Simulation summary

BaGe2O5 (Cmce); hybrid DFT (HSE06); static dielectric constant: 14
Ni2Mn3O8 (Pmn2_1); r2SCAN+U, with HSE06's ε∞; static dielectric constant: 13
BiSbTeSe2 (R3m); r2SCAN+rVV10; static dielectric constant: 78; vs observed: BiSbTeSe2 (alloy, R-3m): static permittivity 200 (in the basal plane, Drude-Lorentz fit of far-infrared reflectivity)
Cs2ZrO3 (Cmcm); PBE0; static dielectric constant: 17
columbite MnNb2O6; r2SCAN+U, with HSE06's ε∞; static dielectric constant: 23; vs observed: static permittivity 20.9 (ceramic, at 6.8 GHz)
Sr2OTe (P4/nmm); HSEsol; static dielectric constant: 12
Mg3MoO6 (R-3); DFT (r2SCAN); static dielectric constant: 27
Zn2Sc2O5 (R3m); hybrid DFT (HSE06); static dielectric constant: 15
Cd2Si2As3P (C2); DFT (r2SCAN); static dielectric constant: 13
Na2HgI4 (I-42m); r2SCAN+rVV10; static dielectric constant: 7
InAl2P3 (Cc); r2SCANh; static dielectric constant: 10
ZnAl2GeN4 (I-42m); DFT (r2SCAN); static dielectric constant: 9
Ga3AlN4 (Cm); B3LYP; static dielectric constant: 9
AgIn2AsS2 (I-4m2); HSEsol; static dielectric constant: 11
CrVO4-type InPO4; hybrid DFT (HSE06); static dielectric constant: 9
KBa4Bi3O (I4/mcm); r2SCANh; static dielectric constant: 15
Cu2MgGeSe4 (Pmn2_1); DFT (r2SCAN); static dielectric constant: 11
α-MnMoO4 (C2/m); r2SCAN+U+rVV10, with HSE06's ε∞; static dielectric constant: 8; vs observed: static permittivity 9.32 (polycrystal, 97% dense, microwave dielectric measurement)
Ag2HgGeTeS3 (P1); r2SCANh; static dielectric constant: 13
CuMnVO4 (Cmcm); r2SCAN+U, with HSE06's ε∞; static dielectric constant: 13
Ag2S (Cmcm); r2SCAN+rVV10; static dielectric constant: 17; vs observed: Ag2S (P21/c): static permittivity 10 (300 K)
KLa2NbO6 (P21/c); hybrid DFT (HSE06); static dielectric constant: 38
calcite-type ScBO3 (R-3c); DFT (r2SCAN); static dielectric constant: 13
rhombohedral BiFeO3 (R3c); r2SCAN+U, with HSE06's ε∞; static dielectric constant: 42; vs observed: static permittivity 30
melilite-type Er2Be2GeO7; r2SCANh; static dielectric constant: 12
Pb2SnO4 (P4_2/mbc); r2SCAN+rVV10; static dielectric constant: 13
Zn5SeS4 (I-4m2); r2SCANh; static dielectric constant: 8
Cs2Hf2O5 (C2/m); r2SCAN0; static dielectric constant: 12
K2Te (Fm-3m); r2SCAN+rVV10; static dielectric constant: 5
Cd2SeS (P3m1); HSEsol; static dielectric constant: 9
benitoite-type BaSi4O9; r2SCAN0; static dielectric constant: 8
CdPt3O6 (Cmmm); hybrid DFT (HSE06); static dielectric constant: 12